| Formula | Symmetry | Case | Theory | Remark | Result | measured |
|---|---|---|---|---|---|---|
| tetragonal MgCdGe2P4(100) surface | I-4, #82 | - | r2SCAN | - | surface formation energy 0.9 J m⁻² | - |
| tetragonal HgInAlSe4 | I-4, #82 | - | r2SCAN+rVV10 | - | shear modulus 17 GPa; elastic modulus (E) 44 GPa | - |
| orthorhombic Mg3MnTe4 | Pmn21, #31 | - | HSE06 | - | theoretical minimum vertical gap between the valence and conduction bands 3.28 eV; theoretical band gap in the presence of spin-orbit coupling 3.11 eV | - |
| orthorhombic HfPS | Immm, #71 | - | r2SCAN+rVV10 | - | total magnetic moment per atom 0.0 Bohr magnetons per atom | - |
| defect chalcopyrite ZnAl2Se4 | - | - | r2SCAN | - | mean atomic volume 24 A^3/atom | volume 23.58 Å³/atom (diffraction) |
| triclinic MgAg7Zn4(-121) surface | P-1, #2 | - | RPBE | on (−121), next to Ag, Mg and Zn | DFT-RPBE energy of side-by-side O2 dissociation products -3.17 eV | - |
| orthorhombic Mn2Ir(131) surface | Cmcm, #63 | - | r2SCAN | on (131), with the saddle 0.03 eV below the gas | Ea(H2O(g) dissociative adsorption, r2SCAN) 0.00 eV | - |
| orthorhombic Bi3TaO7 | C2221, #20 | - | HSE06 | - | total magnetic moment per atom 0.0 Bohr magnetons per atom | - |
| Sr2Ga2O5 | Pbam | - | HSE06 | - | theoretical minimum vertical gap between the valence and conduction bands 3.51 eV | - |
| monoclinic NaGaGe2O6(110) surface | C2/c, #15 | - | r2SCAN+rVV10 | - | surface formation energy 0.9 J m⁻² | - |
| monoclinic Ca7PbNb16O32 | Cm, #8 | - | r2SCANh | - | heat of formation -2.9 eV/atom | - |
| monoclinic Sr5Zn6As8 | C2/m, #12 | - | HSE06 | - | theoretical energy gap 0.6 eV | - |
| cubic LiZn2Ga | Fm-3m, #225 | - | r2SCAN | - | ρ 5.94 g/cc; E_compound − E_competing phases 70 meV/atom; E_coh per atom 1.98 eV/atom; DOS at EF 0.19 per eV per atom | - |
| rock-salt PbSe | Fm-3m | - | r2SCAN+rVV10 | - | ρ 8.22 g/cc; E_coh per atom 3.57 eV/atom | density 8.1 g/cm³ (clausthalite, cubic, single crystal), cohesive energy 523 kJ/mol (heats of formation) |
| W(N3)6 | P-3 | interstitial Ru | the study of a defect (r2SCAN+rVV10, against HSE06's band edges) | - | mid-gap defect formation energy in the most favourable chemical-potential limit 0.57 eV; formation energy of the interstitial with the Fermi level at midgap, referenced to the pure element 0.57 eV | - |
| rhombohedral Fe5AlSi4 | R-3m, #166 | slab: large | r2SCAN | - | H adsorption energy (r2SCAN) -0.67 eV; S adsorption energy (r2SCAN) -1.88 eV; E_ads(H) − E_ads(S) (r2SCAN) 1.21 eV | - |